r2SCAN+rVV10 run on open-framework Si (Si24) (Cmcm) (remark: doubtful) finished: Debye temperature from elastic wave velocities = 579.2 K [experimental value: Si (Fd-3m): Debye temperature = 658 K (value at 0 K)]
MACE-MPA-0 (machine-learned potential) run on LiCrS2 (C2/m) finished: Debye temperature from elastic wave velocities = 455.4 K
MACE-MPA-0 (machine-learned potential) run on Ga2AlBAs4 (Cm) finished: Debye temperature from elastic wave velocities = 329.9 K
r2SCAN meta-GGA run on trigonal InGa2As3 (P3m1) finished: Debye temperature from elastic wave velocities = 302.7 K
r2SCAN meta-GGA run on orthorhombic Pb2GeSiO8 (Cmm2) finished: Debye temperature from elastic wave velocities = 490.3 K
MACE-MPA-0+D3(BJ) (machine-learned potential) run on rhombohedral CuTaO3 (R-3c) finished: Debye temperature from elastic wave velocities = 424.1 K
WC run on orthorhombic GaAl3 (Cmmm) finished: Debye temperature from elastic wave velocities = 318.1 K
LAK run on wurtzite GaAs finished: Debye temperature from elastic wave velocities = 350.0 K [experimental value: GaAs (cubic, F-43m): Debye temperature = 345 K (300 K)]
DFT (PBE) run on trigonal Zn3SSeTe (P3m1) finished: Debye temperature from elastic wave velocities = 263.8 K
PET-OMAD-S (machine-learned potential) run on orthorhombic Al4P3As (Amm2) finished: Debye temperature from elastic wave velocities = 462.8 K
DFT (PBE) run on orthorhombic BaCaHf2O6 (Pmm2) finished: Debye temperature from elastic wave velocities = 438.4 K
r2SCAN meta-GGA run on wurtzite GaSb (P6_3mc) finished: Debye temperature from elastic wave velocities = 264.7 K [experimental value: GaSb (F-43m): Debye temperature = 269 K (from the low-temperature elastic constants, on a single crystal)]
PET-OMAD-S (machine-learned potential) run on monoclinic InGa5Sb2As4 (Pm) finished: Debye temperature from elastic wave velocities = 261.7 K
r2SCAN meta-GGA run on trigonal InGaAlP3 (P3m1) finished: Debye temperature from elastic wave velocities = 406.6 K
rev-vdW-DF2 run on cubic Ru2FeSn (Fm-3m) finished: Debye temperature from elastic wave velocities = 398.1 K
PET-OMAD-S (machine-learned potential) run on hcp Sr (P6_3/mmc) finished: Debye temperature from elastic wave velocities = 132.2 K [experimental value: Sr (Fm-3m): Debye temperature = 147 K (compiled low-temperature limit)]
DFT (PBEsol) run on trigonal SiGe (P3m1) finished: Debye temperature from elastic wave velocities = 451.5 K
DFT (PBEsol) run on hexagonal CoFe (P-6m2) finished: Debye temperature from elastic wave velocities = 622.4 K
DFT (PBEsol) run on orthorhombic In3GaTe4 (Cmmm) finished: Debye temperature from elastic wave velocities = 182.1 K
DFT (PBE) run on cubic YGa3N4 (Pm-3m), using the ScGa3N4 cell parameters finished: Debye temperature from elastic wave velocities = 664.2 K
DFT (PBEsol) run on hexagonal YHf2Zr (P-6m2) finished: Debye temperature from elastic wave velocities = 259.9 K
PET-OMat-S (machine-learned potential) run on tetragonal WTeO6 (P4mm) (remark: doubtful) finished: Debye temperature from elastic wave velocities = 675.1 K
GFN1-xTB (tight binding) run on In2PAs (C2) finished: Debye temperature from elastic wave velocities = 213.7 K
DFT (PBEsol) run on ZrWC (P3m1) finished: Debye temperature from elastic wave velocities = 340.7 K
WC run on trigonal SrSi2 (P-3m1) finished: Debye temperature from elastic wave velocities = 368.3 K [experimental value: SrSi2 (P4332): Debye temperature = 380 K (polycrystal, from elastic constants, quoted from Hashimoto et al.)]
PBE+U run on rhombohedral La2PbSnO6 (R-3) finished: Debye temperature from elastic wave velocities = 311.9 K
r2SCAN meta-GGA run on tetragonal NbRh (P4/mmm) finished: Debye temperature from elastic wave velocities = 376.3 K
WC run on tetragonal Hg3S2Te (I-4m2) finished: Debye temperature from elastic wave velocities = 149.1 K
DFT-LDA run on wurtzite ZnO (P63mc) finished: Debye temperature from elastic wave velocities = 403.6 K [experimental value: Debye temperature = 419 K (298 K, from elastic constants, sound velocities)]
DFT (PBEsol) run on tetragonal In2Te5 (I4/m) finished: Debye temperature from elastic wave velocities = 160.4 K
DFT (PBE) run on tetragonal Pb2ZrTiO6 (P4/mmm), input structure in space group P4/mmm finished: Debye temperature from elastic wave velocities = 450.9 K
GFN1-xTB (tight binding) run on monoclinic SiGe5 (P2_1) finished: Debye temperature from elastic wave velocities = 328.5 K